Li2MnSnS4 [I-42m] by PBEsol (remark: doubtful) => conduction-band effective mass 0.78 mₑ
Au2PbSnO4 [P-3m1] by PBE => theoretical bandgap 0.00 eV
La2In [P6_3/mmc], biaxially strained by +1% in the (0001) plane by MACE-MPA-0 (machine-learned potential) => volume per atom 32.9 Å³/atom
TaNb2BiO10 [P-4] by PBEsol => E_form -2.18 eV atom⁻¹
MnAl2F9 [Cmcm] by PBE+U => volume per atom 13.6 Å³/atom
K5PH2 [P4/mmm] by PBE+D3(BJ) => volume per atom 30.2 Å³/atom
In5GaTe2Se4 [P3m1] by PET-OMAD-S+D3(BJ) (machine-learned potential) => E_form -0.34 eV atom⁻¹
platinum(IV) sulfide (PtS2) [Pa-3] by rVV10 => volume per atom 17.7 Å³/atom; vs observed: PtS2 (P-3m1): volume = 18.26 Å³/atom (diffraction)